DFT results

| Crystal | Symmetry | Case | Functional | Calculated energy gap [eV] | experiment |
|---|---|---|---|---|---|
| GaSiO3 | P-31m | - | HSE06 | 5.52 | - |
| As2Se5 (arsenic pentaselenide) | Fdd2, no. 43 | - | r2SCAN+rVV10 | 1.80 | - |
| KBiS2 | R-3m | - | r²SCAN | 1.78 | optical gap = 1.55 eV (at room temperature, by diffuse reflectance, on a powder) |
| LiLa2OsO6 | P21/c, no. 14 | - | r²SCAN | 1.18 | - |
| Ba2HCl2F | P4/nmm, no. 129 | - | HSE06 | 4.87 | - |
| CoTeO3 (cobalt tellurite) | Pnma, no. 62 | - | HSE06 | 3.86 | - |
| Cd4BeTe5 | I-4, no. 82 | - | HSE06 | 1.98 | - |
| BiSc6Te4 | Cmcm, no. 63 | - | r²SCAN | 0.00 | - |
| Ta2GaN | P63/mmc, no. 194 | - | r²SCAN | 0.00 | - |
| HfZrO4 (HZO) | I41md, no. 109 | treated as non-magnetic | r²SCAN | 4.34 | - |
| BaSn3S4 | Pm, no. 6 | - | HSE06 | 1.31 | - |
| hexagonal lithium peroxide | - | - | r²SCAN | 2.83 | optical gap = 3.0 eV (powder, 295 K, UV/Vis diffuse reflectance) |
| Ba2PCl | R-3m, no. 166 | - | HSE06 | 1.95 | - |
| TlYS2 | R-3m, no. 166 | - | an optimally tuned hybrid with spin-orbit coupling | 2.23 | - |
| BaMo2O6(SeO3) | P21 | - | r²SCAN | 3.59 | - |
| Ba3In4Bi4 | Immm | - | HSE06 with spin-orbit coupling | 0.00 | - |
| K2S3 (potassium trisulfide) | Cmc21, no. 36 | - | HSE06 | 2.36 | - |
| CaRh6Ge3Sb | P-6m2, no. 187 | - | r²SCAN | 0.00 | - |
| HgP | C2/m | - | HSE06 | 0.80 | - |
| AgAlO2 (silver aluminum oxide) | P63/mmc, no. 194 | - | HSE06 | 2.85 | AgAlO2 (β, cristobalite type): band gap = 2.95 eV |
| melilite-type Gd2Be2GeO7 | - | - | HSE06 | 6.31 | - |
| Ba3SrO4 | Pm-3m | - | HSE06 | 3.46 | - |
| alpha-germanium monotelluride | - | - | r2SCANh | 0.84 | band gap = 0.6 eV (distorted rock salt) |
| Ag4As2O5 | Pnna, no. 52 | - | HSE06 | 2.98 | - |